Simulation summary

TM run on HfTa2Pt2S10 (No. 12), -0.75% (100) biaxial strain finished: theoretical energy band gap = 0.00 eV
HSE06 run on PdNi2Sn4 (R-3m), at 4 GPa finished: theoretical energy band gap = 0.00 eV
HSE06 run on SrBe2As2 (No. 139) finished: theoretical energy band gap = 1.26 eV
GLLB-SC run on GeSSe (No. 24) finished: theoretical energy band gap = 3.27 eV
HSE06 run on PdIn2 (No. 140), -1.6% (100) biaxial strain finished: theoretical energy band gap = 0.00 eV
rev-vdW-DF2 run on Pd2Si3 (P63/mmc), +2.4% uniaxial strain along [0001], other dimensions held finished: theoretical energy band gap = 0.00 eV
M08-HX run on P8SeS3 (Cm) finished: theoretical energy band gap = 2.46 eV
r²SCAN-L run on Cu3O (No. 162), under an applied pressure of 3 GPa finished: theoretical energy band gap = 0.00 eV
LDA+SOC run on Li2RaGeSe4 (No. 121), -1.6% (001) biaxial strain finished: theoretical energy band gap = 1.39 eV
vdW-DF-cx run on Ba2SnPbO6 (No. 12), -1% axial strain in the [100] direction finished: theoretical energy band gap = 0.46 eV
HSE06 run on TiGeO4 (No. 119), +1% (001) biaxial strain finished: theoretical energy band gap = 3.98 eV
WC run on ordered Ga0.5Al0.5N (No. 8) finished: theoretical energy band gap = 2.99 eV
HSE06 run on KTaF6 (R-3) finished: theoretical energy band gap = 8.69 eV
SOGGA run on In2BP3 (I-4m2), -3% uniaxial strain along [001] (remark: doubtful: the gap is so narrow that the bands may be crossed or inverted) finished: theoretical energy band gap = 0.08 eV
N12 run on CuNiO2 (No. 47) finished: theoretical energy band gap = 0.00 eV [experiment: CuNiO2 (phase not stated): band gap 2.4 eV (sol-gel film, grain size 115 nm)]
GW (G0W0 from PBEsol) run on KNO3 (No. 160), +1% (10-10) biaxial strain finished: theoretical energy band gap = 7.07 eV
GGA-PBEsol run on ordered Ba0.25Ca0.75Sn2 (No. 155) finished: theoretical energy band gap = 0.00 eV
HSE06 run on AgGa2AsTe2 (No. 119) finished: theoretical energy band gap = 0.69 eV
HSE06 run on LaAgZn2 (No. 225) finished: theoretical energy band gap = 0.00 eV
LDA run on Al3BN3P (No. 156) finished: theoretical energy band gap = 1.44 eV
HISS run on Sc3In2GaN6 (No. 156) finished: theoretical energy band gap = 2.88 eV
vdW-DF-C09 run on Ni10SnGe (C2/m) finished: theoretical energy band gap = 0.00 eV
HSE06 run on Ba2BiTaO6 (No. 148) finished: theoretical energy band gap = 3.61 eV [experiment: Ba2BiTaO6 (R-3): band gap 3.2 eV (film, 40 nm, optical absorption)]
HSE06 run on wurtzite ZnO (P63mc), +1.6% biaxial strain in the (11-20) plane, other dimensions held finished: theoretical energy band gap = 2.23 eV [experiment: unstrained ZnO (wurtzite, P63mc): band gap 3.35 eV (300 K, direct)]
M06-SX run on Ta2Pb (No. 139), -2.4% (110) biaxial strain finished: theoretical energy band gap = 0.00 eV
HSE06 run on Cu2HgSiS4 (No. 7) finished: theoretical energy band gap = 1.96 eV
r²SCAN+D3(BJ) run on BiInSb2S6 (No. 8), under an applied pressure of 2 GPa finished: theoretical energy band gap = 0.96 eV
rVV10 run on CaLaCuGa (No. 216) finished: theoretical energy band gap = 0.00 eV
optB86b-vdW run on MgZn2In2Se6 (P1), -2% biaxial strain in the (100) plane finished: theoretical energy band gap = 0.93 eV
PBEsol+DMFT run on LiFeO2 (No. 12) finished: theoretical energy band gap = 3.96 eV
HSE06 run on BaScSe2 (No. 166) finished: theoretical energy band gap = 0.00 eV
GGA-PBEsol run on SrCuO2 (Cmmm) finished: theoretical energy band gap = 0.00 eV [experiment: SrCuO2 (phase not stated): optical gap 1.8 eV (charge-transfer gap)]